formula & space group & system & theory & remark & result & measured \\
\hline
InZn4As3 & P4/mmm & - & PBEsol & - & volume 20.2 Å³/atom & - \\
Li₄SrSe₂I₂ & P4/mmm & - & PBEsol & - & ΔHf -1.38 eV atom⁻¹ & - \\
Ga₅BP₆ & Cm & - & PBEsol & - & hole effective mass mh* harmonically averaged over directions 0.244 m0; Voigt–Reuss–Hill shear modulus 61.24 GPa; VRH-averaged elastic modulus E 150.9 GPa; Poisson's ratio νH in the Hill approximation 0.232; Vickers hardness HV from an empirical formula 9.247 GPa & - \\
SnGe₂ & P-6m2 & (0001) plane strained biaxially by -1% & PET-MAD-S 1.6+D3(BJ) (machine-learned potential) & - & volume 26.3 Å³/atom & - \\
SrLaGaO₄ & I4mm & (110) plane strained biaxially by +1.5% & PBEsol & - & energy difference ΔE with respect to the unstrained lattice 4.766 meV per atom; average in-plane normal stress (+ tensile, − compressive) 3.968 GPa & - \\
CuTiO₂ & R-3m & - & PBE & - & DOS within ~0.2 eV of EF 0.567 states/eV per atom; mean magnitude of the group velocity on the Fermi surface 2.994 10⁵ m/s & - \\
L10 CoPt & - & at 1.5 GPa & PBE & - & magnetic moment 1.10 μB/atom & CoPt (P4/mmm) at ambient pressure: net moment 1.2 μB/atom \\
4H-SnS₂ & - & (0001) plane strained biaxially by -0.8% & r2SCAN+D3(BJ) & - & calculated direct band gap 1.754 eV & unstrained SnS2 (CdI2 type (C6), P-3m1): smallest direct gap 2.88 eV (direct transition, optical absorption) \\
AlBN2 & P-6m2 & - & rev-vdW-DF2 & - & electron effective mass m* 0.82 m0 & - \\
Fe2Rh2Hg5 & Fmmm & - & PBE & - & ΔHf 0.21 eV atom⁻¹ & - \\
CoPtMnNi & P4mm & - & PET-OMat-S (machine-learned potential) & doubtful: it relaxed to a cell whose proportions differ from the given one's by over 8% & ΔHf -0.04 eV atom⁻¹ & - \\
InAl₂As₃ & P3m1 & - & HSE06@PBE & - & calculated direct band gap 1.579 eV & - \\
ZrSnC2 & P-4m2 & - & MACE-MPA-0 (machine-learned potential) & - & ΔHf 0.43 eV atom⁻¹ & - \\
cubic NiO & - & (001) plane strained biaxially by +0.75% & LDA (VWN) & not the ground state & DOS within ~0.2 eV of EF 0.963 states/eV per atom; mean magnitude of the group velocity on the Fermi surface 4.084 10⁵ m/s; largest on-site spin moment 0.000 μB & unstrained NiO (Fm-3m): ordered moment 1.9 μB (for Ni) \\
monoclinic AgSbS₂ & C2/c & - & PBEsol+D3(BJ) & - & calculated direct band gap 1.394 eV & band gap 1.7 eV (miargyrite) \\
Fe₂CoNiB₄ & Pm & (001) plane strained biaxially by -2% & PET-OMat-S (machine-learned potential) & - & energy difference ΔE with respect to the unstrained lattice 8.296 meV per atom; average in-plane normal stress (+ tensile, − compressive) -8.548 GPa & - \\